DFT results

| formula | symmetry | system | theory | remark | result | measured |
|---|---|---|---|---|---|---|
| triclinic Cs2Ag2ZrS3Se | P1, #1 | - | r²SCAN | - | a-axis length 6.191 Å; cell parameter along the b axis 6.206 Å; lattice parameter c 7.735 Å | - |
| orthorhombic V6W5Mo | Immm, #71 | (001) facet, 12.9 Å film | PBEsol | - | N(E) within ~0.2 eV of EF 0.881 states/eV per atom | - |
| BaMnS2O8 | R-3 | neutral Cu interstitial, 36-atom cell | PBEsol | - | calculated largest Eg near the Fermi energy 1.425 eV; calculated HOMO-LUMO gap 0.660 eV | - |
| trigonal CoSb2O6 | P-31m, #162 | - | r²SCAN | not the ground state | calculated band-gap energy 1.19 eV | CoSb2O6 (P42/mnm): optical gap 1.82 eV (powder, UV-visible spectroscopy) |
| tetragonal Ti2Ni | I4/mmm, #139 | (101) facet, 14.2 Å film | MS1 | - | vacuum work function 3.07 eV | - |
| V3MnGa2C2 | P3m1 | Ni substituting for Mn, 1 in 4 | r²SCAN+rVV10 | doubtful: it includes the strain energy of another functional's geometry | ΔE_sub 0.76 eV | - |
| cubic Mg6Bi2N | Fm-3m, #225 | - | WC | - | N(E) within ~0.4 eV of EF 0.343 states/eV per atom | - |
| 2H delafossite CuAlO2 | - | (10-10) facet, 12.3 Å film | r²SCAN+D3(BJ) | - | ionization potential (IP) 4.81 eV | - |
| tetragonal Ca2La2Ru | P4/mmm, #123 | neutral Ca_La defect, 30-atom cell, from the pure elements | SOGGA | doubtful: it includes the strain energy of another functional's geometry | ΔEf 0.16 eV | - |
| DyAgSn | P63mc | (10-10) surface, 4.1 Å film | PBEsol | - | surface energy γ 1.19 J/m² | - |
| monoclinic La3Ru2Zn9 | C2/m, #12 | Ca_La defect (17-fold site), 1 in 6 | r²SCAN | - | N(E) within ~0.4 eV of EF 0.596 states/eV per atom | - |
| orthorhombic Zr2ZnN | Cmcm, #63 | - | MACE-MPA-0 (machine-learned potential) | - | volume 15.7 A^3/atom | - |